{"formula": "corundum-type Ga2O3", "case": "biaxial ε∥ = +2.4%, (0001) plane", "xc": "PBEsol", "remark": "without LO-TO splitting", "highest-frequency Γ mode without LO–TO splitting [1/cm]": 639, "expt.": "Ga2O3 (corundum, R-3c): highest zone-centre phonon 686.7 cm⁻¹ (film, Raman scattering)"}
{"formula": "tetragonal sodium manganese indium telluride NaMn2InTe4", "sg": "I-42m, No. 121", "case": "uniaxial [110] strain of +4.5%, laterally clamped", "xc": "r2SCAN", "maximum local spin moment [μB]": 4.366}
{"formula": "Ge2NBr", "case": "sheet", "xc": "PW91", "E_vac − E_VBM [eV]": 4.92}
{"formula": "monoclinic ordered Hg0.25Zn0.75S0.75Te0.25", "sg": "Cm, No. 8", "case": "+1.5% axial strain in the [001] direction", "xc": "HSE06+D3(BJ)-ATM", "calculated bandgap [eV]": 0.85}